Task: estimate the PBE result for gallium aluminum oxide (GaAlO3) (R32, rhombohedral) (-3.6% biaxial strain in the (10-10) plane).
Answer: c-axis length 12.89 Å, mass per unit volume 5.336 g/cm3, average nearest-neighbor distance ⟨dNN⟩ 1.868 Å, shortest Ga nearest-neighbour distance 1.884 Å, distance from Ga to its farthest first-shell neighbor 2.156 Å and strain component in the direction normal to (10-10) 2.865 %

Q: What does PBE give for intermetallic Y4Pd4AlBi (P4/m, tetragonal) (-3% uniaxial strain along [100])?
A: The c-axis length is 3.942 Å, the mass per unit volume is 7.604 g/cm3, the average nearest-neighbor distance ⟨dNN⟩ is 2.825 Å, the shortest Y nearest-neighbour distance is 2.861 Å, the distance from Y to its farthest first-shell neighbor is 3.459 Å and the average transverse strain is 1.093 %.

Task: estimate the PBE result for Ti2CoCu (P4/mmm) (-2% biaxial strain in the (100) plane).
Answer: c-axis length 6.164 Å, mass per unit volume 6.578 g/cm3, average nearest-neighbor distance ⟨dNN⟩ 2.597 Å, shortest Ti nearest-neighbour distance 2.577 Å, distance from Ti to its farthest first-shell neighbor 3.219 Å and strain component in the direction normal to (100) 3.181 %

Q: What does PBEsol give for MnO (manganese(II) oxide) (Pmc2_1, orthorhombic) (remark: doubtful)?
A: The c-axis length is 5.508 Å.

Task: estimate the PBE result for intermetallic Ti3Ru5RhAl3 (P4mm, tetragonal) (+1.5% uniaxial strain along [100]).
Answer: c-axis length 18.05 Å, mass per unit volume 8.099 g/cm3, average nearest-neighbor distance ⟨dNN⟩ 2.615 Å, shortest Ti nearest-neighbour distance 2.592 Å, distance from Ti to its farthest first-shell neighbor 3.117 Å and average transverse strain -0.386 %

Q: What does PBE give for yttrium lutetium aluminum oxide (YLuAl2O6) (P-3m1, trigonal) (+1.6% biaxial strain in the (10-10) plane)?
A: The c-axis length is 11.70 Å, the mass per unit volume is 5.728 g/cm3, the average nearest-neighbor distance ⟨dNN⟩ is 1.953 Å, the shortest Y nearest-neighbour distance is 2.256 Å, the distance from Y to its farthest first-shell neighbor is 2.273 Å and the strain component in the direction normal to (10-10) is -1.562 %.

Q: What does PBE give for intermetallic WAl4 (I4/m, tetragonal) (+1.2% biaxial strain in the (100) plane)?
A: The c-axis length is 3.629 Å.

Q: What does PBE+D3(BJ) give for AgO4I (I-42m) (remark: doubtful)?
A: The c-axis length is 7.210 Å, the average nearest-neighbor distance ⟨dNN⟩ is 1.938 Å, the shortest O nearest-neighbour distance is 1.843 Å and the distance from O to its farthest first-shell neighbor is 1.843 Å.

Task: estimate the r2SCAN result for KBrF4 (potassium tetrafluorobromate) (I4/mcm, tetragonal) (remark: doubtful).
Answer: c-axis length 11.06 Å
In experiments on KBrF4 (I4/mcm), a = 6.1, c = 11.051 Å (single crystal, 100 K, single-crystal X-ray diffraction).

Q: What does PBEsol give for barium zirconium titanium oxide (Ba2ZrTiO6) (P4/mmm, tetragonal) (+1% biaxial strain in the (100) plane)?
A: The c-axis length is 8.222 Å, the mass per unit volume is 6.082 g/cm3, the average nearest-neighbor distance ⟨dNN⟩ is 2.181 Å, the shortest O nearest-neighbour distance is 1.958 Å, the distance from O to its farthest first-shell neighbor is 2.153 Å and the strain component in the direction normal to (100) is -0.570 %.

Task: estimate the PBE result for La2PbSnO6 (R-3) (+2.4% uniaxial strain along [11-20]).
Answer: c-axis length 14.78 Å, mass per unit volume 6.954 g/cm3, average nearest-neighbor distance ⟨dNN⟩ 2.205 Å, shortest La nearest-neighbour distance 2.351 Å, distance from La to its farthest first-shell neighbor 2.620 Å and average transverse strain -0.768 %

Q: What does r2SCAN give for magnesium zinc oxide (MgZnO2) (R-3m, rhombohedral) (+1.5% uniaxial strain along [11-20])?
A: The c-axis length is 29.25 Å, the mass per unit volume is 5.273 g/cm3, the average nearest-neighbor distance ⟨dNN⟩ is 2.099 Å, the shortest O nearest-neighbour distance is 2.089 Å, the distance from O to its farthest first-shell neighbor is 2.155 Å and the average transverse strain is -0.368 %.

Q: What does PBE give for bismuth iron aluminum oxide (Bi2FeAlO6) (R3, rhombohedral) (-1.2% uniaxial strain along [1-100]) (remark: not the ground state)?
A: The c-axis length is 13.90 Å, the mass per unit volume is 8.058 g/cm3, the average nearest-neighbor distance ⟨dNN⟩ is 2.003 Å, the shortest Bi nearest-neighbour distance is 2.275 Å, the distance from Bi to its farthest first-shell neighbor is 2.545 Å and the average transverse strain is 0.473 %.

Task: estimate the PBE result for Sr2ZrRuO6 (I4/m) (-2.4% biaxial strain in the (100) plane).
Answer: c-axis length 7.968 Å, mass per unit volume 5.966 g/cm3, average nearest-neighbor distance ⟨dNN⟩ 2.105 Å, shortest Zr nearest-neighbour distance 2.032 Å, distance from Zr to its farthest first-shell neighbor 2.086 Å and strain component in the direction normal to (100) 2.136 %

Q: What does PBE give for Sn5Si9 (R3m) (-2.4% uniaxial strain along [11-20])?
A: The c-axis length is 71.83 Å, the mass per unit volume is 3.964 g/cm3, the average nearest-neighbor distance ⟨dNN⟩ is 2.464 Å, the shortest Si nearest-neighbour distance is 2.347 Å, the distance from Si to its farthest first-shell neighbor is 2.628 Å and the average transverse strain is 0.537 %.

Task: estimate the PBE result for barium iron hafnium oxide (BaFe2HfO6) (R3, rhombohedral) (+2% biaxial strain in the (10-10) plane).
Answer: c-axis length 14.85 Å, mass per unit volume 6.668 g/cm3, average nearest-neighbor distance ⟨dNN⟩ 2.021 Å, shortest O nearest-neighbour distance 1.908 Å, distance from O to its farthest first-shell neighbor 2.456 Å and strain component in the direction normal to (10-10) -1.251 %